We ran PBE+D3(BJ) on α-platinic oxide [P$\bar{3}$m1] and found that its ε(0) is 10.6.
We ran r2SCAN meta-GGA on ordered Cs$_{0.5}$Na$_{3.5}$NiO$_{3}$ [C2/m] and found that its max. atomic spin moment m$_{s}$ is 1.470 Bohr magnetons.
We ran DFT (PBEsol) on cubic cadmium monosulfide [F$\bar{4}$3m] (-1.5% biaxial strain in the (110) plane, other dimensions held) and found that its energy difference ΔE with respect to the unstrained lattice is 5.710 meV per atom and its mean in-plane stress (negative in compression) is -2.200 GPa.
When CoNiSi$_{2}$ [P4/mmm] (-1.2% biaxial strain in the (100) plane) is calculated with GFN1-xTB (tight binding), the minimum optical phonon frequency ω$_{min}$ at the Γ point (imaginary modes negative) is 64.52 cm^-1.
We ran r2SCAN meta-GGA on Y$_{3}$ScAl$_{2}$N$_{6}$ [Pmmm] and found that its ρ$_{calc}$ is 5.010 g/cc, its average nearest-neighbor distance is 2.282 Å, its a is 3.275 Å, its lattice parameter b is 4.634 Å, its unit cell dimension c is 9.821 Å and its avg. NN distance at the Al site (6 neighbors) is 2.289 Å.
We ran DFT-LDA on Co$_{3}$GeSnS$_{2}$ [R$\bar{3}$m] (-1.5% biaxial strain in the (0001) plane) (remark: doubtful: the smearing may have much effect on the result) and found that its net spin moment is 0.00 μB/atom.
We ran DFT-LDA on SnHf$_{3}$O$_{8}$ [P3m1] (+1.6% biaxial strain in the (0001) plane, other dimensions held) and found that its average nearest-neighbor distance is 1.936 Å, its shortest Hf–neighbor distance in the first coordination shell is 1.926 Å and its maximum distance from Hf to its first-shell neighbors is 1.945 Å.
We ran DFT-LDA on L12 Ni$_{3}$Ge and found that its bulk modulus B$_{0}$ is 244 GPa.
In the lab, CaF2 (Fm-3m) shows a highest zone-centre phonon of 320 cm⁻¹ (fluorite, Raman spectroscopy). We ran DFT (PBEsol) on calcium difluoride [Fm$\bar{3}$m] (remark: without LO-TO splitting) and found that its ω$_{max}$(Γ) is 320 cm^-1.
When ordered Cd$_{0.5}$Zn$_{0.5}$PtF$_{6}$ [P$\bar{1}$] (-4.5% biaxial strain in the (001) plane) is calculated with PBE+rVV10L (remark: doubtful), the electron band mass is 2.54 m0.
When SnSb2O6 [R3] (R3 order with 80% unlike pairs) is calculated with SevenNet-0 (machine-learned potential), the E$_{rel}$ (reference: R3 ordering, 50% unlike pairs) is -0.249 meV per atom.
When SnGe$_{6}$C [P3m1] is calculated with r2SCAN meta-GGA, the volume per atom is 21.1 A^3/atom.
In experiments on NbN (hexagonal), the Young's modulus is 480 GPa. In experiments on NbN (phase not stated), the shear modulus is 156 GPa (isotropic average). We ran r2SCAN meta-GGA on δ′-NbN [P63/mmc] (started as NiAs type) and found that its density of states N(E) averaged over approximately E$_{F}$ ± 0.2 eV is 0.296 states/eV per atom, its mean carrier speed at the Fermi energy is 4.197 10⁵ m/s, its G$_{H}$ is 176.4 GPa, its Hill Young's modulus E$_{H}$ is 447.6 GPa, its stiffness matrix element C11 is 467.6 GPa and its stiffness matrix element C12 is 279.0 GPa.
When TiNbCo$_{6}$ [P4/mmm] (-0.75% biaxial strain in the (001) plane) is calculated with r2SCAN meta-GGA, the density of states N(E) averaged over approximately E$_{F}$ ± 0.2 eV is 0.790 states/eV per atom, the energy difference ΔE with respect to the unstrained lattice is 1.650 meV per atom and the mean in-plane stress (negative in compression) is -2.849 GPa.
We ran WC on a nanosheet of In$_{3}$Al$_{2}$GaSe$_{6}$ (+0.75% biaxial strain in its plane) and found that its energy difference ΔE with respect to the unstrained lattice is 0.687 meV per atom and its mean normal membrane stress (tension positive) is 0.590 N/m.
We ran DFT-LDA on Nb$_{3}$Co$_{3}$GeSi$_{2}$ [P$\bar{6}$] and found that its ρ$_{calc}$ is 8.268 g/cc, its average nearest-neighbor distance is 2.415 Å, its a is 6.130 Å, its unit cell dimension c is 3.606 Å and its avg. NN distance at the Nb site (15 neighbors) is 2.840 Å.
When InAl3O6 [R32] (R3 order with 38% unlike pairs) is calculated with DFT (PBE), the electron band mass is 0.34 m0.
We ran r2SCAN meta-GGA on ordered Ta$_{0.5}$Nb$_{2.5}$Mo$_{3}$Al$_{2}$ [C2] (+2.4% biaxial strain in the (001) plane) and found that its maximum distance from Ta to its first-shell neighbors is 3.211 Å and its out-of-plane strain ε$_{⊥}$ for the (001) orientation is -1.408 %.
When NiAg$_{9}$Al$_{2}$ [P$\bar{3}$m1] (at 2.5 GPa) is calculated with EAM (force field), the volume per atom is 16.7 A^3/atom.
When Bi$_{2}$Mn$_{2}$O$_{3}$Se$_{2}$ [I4/mmm] (+2% uniaxial strain along [100]) is calculated with HSE06 hybrid DFT (remark: not the ground state), the max. atomic spin moment m$_{s}$ is 4.024 Bohr magnetons.
We ran vdW-DF-cx on KLaHf$_{2}$O$_{6}$ [Pmm2] (remark: doubtful) and found that its direction-averaged hole mass m$_{h}$ (harmonic mean) is 1.696 m0.
We ran GFN1-xTB (tight binding) on ordered Hf$_{0.25}$Ti$_{0.75}$O$_{2}$ [C222] and found that its volume per atom is 10.7 A^3/atom.
When TaWO$_{4}$ [P$\bar{4}$2$_{1}$m] is calculated with r2SCAN meta-GGA, the a is 4.931 Å, the unit cell dimension c is 5.691 Å, the ρ$_{calc}$ is 10.29 g/cc, the average nearest-neighbor distance is 1.995 Å, the shortest O–neighbor distance in the first coordination shell is 1.942 Å and the maximum distance from O to its first-shell neighbors is 2.106 Å.
When a sheet of BiSbTe3 (+1.5% biaxial strain in its plane) is calculated with PET-OMAD-S (machine-learned potential), the energy difference ΔE with respect to the unstrained lattice is 2.532 meV per atom and the mean normal membrane stress (tension positive) is 0.833 N/m.